formula & space group & case & functional & remark & result & experiment \\
\hline
Mo$_2$Ta$_2$C$_3$(010) slab & C2/m, monoclinic & 4.6 Å film & r²SCAN & - & mean distance to the closest neighbouring atom 2.060 Å; distance between the top and bottom atomic planes of the slab 3.266 Å; separation of the closest pair of atoms 2.016 Å & - \\
OsK$_2$Cs$_2$O$_4$(010) slab & C2/m, monoclinic & 9.6 Å film & AM05 & - & magnetic moment per atom 0.22 μ_B/atom & - \\
KGeTaS$_5$ & P-1, triclinic & substitutional Hf impurity at the Ta site, 1 in 6 & r²SCAN & - & energy of substitution -0.47 eV & - \\
In$_8$P$_3$As$_5$ & R3m, rhombohedral & - & HSE & - & calculated widest gap in the density of states around E$_F$ 0.617 eV; calculated energy gap between occupied and unoccupied states 0.617 eV & - \\
Pt$_4$VS$_3$Se$_7$ & Cm, monoclinic & - & r2SCAN+D3(BJ) & - & mean atomic volume 20.0 A^3/atom & - \\
BiYC$_3$N$_6$ & R3c, rhombohedral & - & HSE & - & mean atomic volume 16.9 A^3/atom & - \\
Mo$_2$W$_2$Nb$_3$(10-11) slab & R-3m, rhombohedral & 3.8 Å film & GGA-PBEsol & - & work function φ 4.15 eV & - \\
spinel V$_2$MgO$_4$ & Fd-3m, cubic & - & HSE & not the ground state & density of states within about 0.4 eV of the Fermi energy 0.021 states/eV per atom; spin polarization ratio near the Fermi energy 100 %; maximum atom-resolved spin moment 1.667 Bohr magnetons & ordered moment 0.47 μB (for V, the component along c, at a low temperature, by neutron diffraction, on a single crystal) \\
Sn$_2$Mg$_6$Sr & P4/mmm, tetragonal & substitutional Bi impurity at the Sn site, 1 in 8 & HISS & doubtful & density of states within about 0.4 eV of the Fermi energy 0.297 states/eV per atom & - \\
Pd$_4$Mn(110) slab & I4/m, tetragonal & 12.9 Å film & PET-OMat-S (machine-learned potential) & not the ground state & surface formation energy 1.81 J/m² & - \\
A15 PdV$_3$ & Pm-3n, cubic & substitutional Ag impurity at the vanadium site, 1 in 24 & r²SCAN & - & energy of substitution 1.06 eV & - \\
Ga$_8$P$_5$As$_3$ & P1, triclinic & neutral P-on-As antisite (site 2 of 3), 32-atom cell & HSE & - & calculated widest gap in the density of states around E$_F$ 2.123 eV; calculated energy gap between occupied and unoccupied states 2.123 eV & - \\
TiHfSSe$_3$ & - & substitutional Ga impurity at the Ti site in a sheet, 1 in 6 & r²SCAN & - & work function φ 6.14 eV & - \\
Pb$_3$Mg$_2$S$_3$Se$_2$(11-20) slab & R3m, rhombohedral & 8.1 Å film & GGA-PBEsol & doubtful: the cells may differ in a second way, such as a distortion that only some of them made, so their differences needn't come from the stated change & ionization potential 5.05 eV & - \\
CaFe2SiP & I4mm & neutral Ca vacancy, 25-atom cell & r2SCAN+rVV10 & - & spin polarization ratio near the Fermi energy -1.49 %; maximum atom-resolved spin moment 2.430 Bohr magnetons & - \\
NbVF6 & Fm-3m & Zr substituting for Nb, 1 in 4 & r2SCAN+rVV10 & not the ground state & density of states within about 0.4 eV of the Fermi energy 0.482 states/eV per atom; spin polarization ratio near the Fermi energy -18.14 %; total magnetization of the cell 8.902 Bohr magnetons; maximum atom-resolved spin moment 2.313 Bohr magnetons & - \\